Calculated properties

According to r²SCAN, InGaSe₂ [#160] (remark: doubtful: it includes the strain energy of another functional's geometry) has a formation energy from the elements of -0.66 eV/atom. According to PET-OMat-S (machine-learned potential), a neutral Zr-on-Hf antisite in HfZrC₂ [#129] (32-atom cell, from the pure elements) has a formation enthalpy of 0.18 eV. According to GGA-PBEsol, Zr substituting for Hf in HfTa2NbN4 [P-6m2] (1 in 4) has a N(E) within ~0.4 eV of EF of 0.234 states/eV per atom. According to MS2, fcc Ag (remark: doubtful) has a N(E) within ~0.4 eV of EF of 0.261 states/eV per atom. According to GGA-PBE, the (101) surface of La2BiO2 [I4/mmm] (11.6 Å film) has a work function φ of 1.72 eV. According to DFT-LDA, a (110) slab of MoSi2-type Au₂Al (9.4 Å film) has a work function φ of 4.99 eV. According to MS2, a neutral Pt-on-Ru antisite in RuPt₂ [#71] (27-atom cell) has a N(E) within ~0.4 eV of EF of 1.337 states/eV per atom. At the GGA-PBE level, a (010) slab of CdHg₂ZnS₄ [#8] (6.2 Å film) shows an ionisation energy of 5.80 eV. According to GGA-PBE, N substituting for C (site 4 of 6) in TaSiC2 [P3m1] (1 in 18) has a cell parameter a of 3.200 Å, a cell length c of 16.74 Å, a mean distance between the dopant and its 4 nearest neighbours of 1.995 Å and a ΔV_atom/V_atom of -0.576 %. At the GGA-PBEsol level, a (110) slab of cubic CdTe (13.8 Å film) shows an electron affinity (EA) of 4.05 eV. Experiment gives CdTe (F-43m) an electron affinity of 4.28 eV. At the PW91 level, Ti₃W₂Si₃ [#193] (remark: doubtful: it includes the strain energy of another functional's geometry) shows a formation energy from the elements of -0.55 eV/atom. According to GGA-PBE, the (001) surface of KFeSe2 [C2/c] (5.2 Å film) (remark: not the ground state) has an ionisation energy of 4.64 eV. At the GGA-PBEsol level, Cd2Zn2SSe3 [Pm] shows a density ρ of 5.314 g/cc, a mean nearest-neighbor separation of 2.435 Å, a cell parameter a of 6.741 Å, a unit-cell parameter b of 4.089 Å, a cell length c of 7.081 Å and a cell angle beta (conventional cell) of 90.02 degrees. According to GGA-PBEsol, Li₂AgPb [#216] has a cell volume per atom of 18.2 Å³/atom. When it is measured, the volume is 18.61 Å³/atom (diffraction). At the HSE06@PBE level, a freestanding sheet of MoSeTe [#186] (2 layers) (remark: doubtful) shows an electron affinity (EA) of 3.11 eV. According to HSE, a freestanding sheet of HfSSe [#156] (2 layers) has a calculated band gap of 1.35 eV.